HSE06 run on cubic Ni3PdC (nickel palladium carbide) in Pm-3m finished: cell volume per atom = 10.6 Å³ per atom
PBEsol run on NaLuTe2 in R-3m finished: c33 = 47.20 GPa, c44 = 19.49 GPa, frequency of the highest optical mode at Γ in the computed cell = 158.5 cm⁻¹, ν_VRH = 0.242, polycrystalline longitudinal elastic wave velocity v_l = 3.098 km s⁻¹, S-wave velocity of the polycrystalline material = 1.807 km s⁻¹
HSE06 run on trigonal SnGe (tin germanide) in P-3m1, (0001) plane strained biaxially by +1.6% finished: density of states within about 0.2 eV of the Fermi energy = 0.111 states/eV per atom
PET-MAD-S 1.6 (machine-learned potential) run on CuAu-ordered GaAlN2 in P-4m2, at 7.5 GPa finished: cell volume per atom = 10.5 Å³ per atom
r2SCAN+D3(BJ) run on triclinic Pd2PtTeS4Se in P1 finished: mean nearest-neighbour (NN) distance of palladium for a coordination number of 6 = 2.473 Å
PBE0 run on rhombohedral CaPb2Br6 (calcium lead bromide) in R-3m finished: calculated electronic band gap = 4.20 eV
PBEsol run on tetragonal Al2BP3 in I-4m2 finished: cell volume per atom = 17.2 Å³ per atom
CAM-B3LYP run on MgCdZn2Se3S in Cm finished: cell volume per atom = 24.4 Å³ per atom
PBEsol run on tetragonal HgZnSn2Sb4 (mercury zinc tin antimonide) in I-4, shear strain of +4.5% between the [110] and [001] directions (remark: without LO-TO splitting) finished: maximum zone-center phonon frequency (no LO-TO splitting) = 189 cm⁻¹
evGW@r2SCAN run on cubic CuBC4N4 in P-43m, (001) plane strained biaxially by -1.6% finished: calculated electronic band gap = 6.29 eV
r2SCAN run on orthorhombic TaV2Si6 (tantalum vanadium silicide) in C222 finished: electrical resistivity at 300 K = 42.6 uOhm cm
PET-OMAD-S (machine-learned potential) run on monoclinic Cd2Zn2Se3Te in Pm finished: Hill shear modulus = 18.73 GPa, E_VRH = 50.17 GPa, ν_VRH = 0.339, polycrystalline longitudinal elastic wave velocity v_l = 3.701 km s⁻¹, S-wave velocity of the polycrystalline material = 1.825 km s⁻¹, θ_D from elastic constants = 204.4 K
r2SCAN run on trigonal ZnO (zinc oxide) in P3m1, (0001) plane strained biaxially by -1.2% (remark: without LO-TO splitting) finished: maximum zone-center phonon frequency (no LO-TO splitting) = 573 cm⁻¹ [measured: unstrained ZnO (P63mc): highest zone-centre phonon 551.7 cm⁻¹ (single crystal, 10 K, inelastic neutron scattering)]
HSE12s run on orthorhombic intermetallic Ti2WAl5 in Pmmm finished: lowest optical-branch frequency at the BZ center (negative for an imaginary mode) = 146.8 cm⁻¹
r2SCAN run on monoclinic Ca2LaSe3 (calcium lanthanum selenide) in C2/m finished: lattice parameter a = 7.294 Å, cell length b = 4.213 Å, unit cell dimension c = 10.49 Å, calculated density = 4.698 g cm⁻³, average nearest-neighbour interatomic distance = 2.979 Å, mean nearest-neighbour (NN) distance of lanthanum for a coordination number of 6 = 3.060 Å
HSE06 run on Au2Ag2SnSb in I4mm finished: bulk elastic modulus = 87 GPa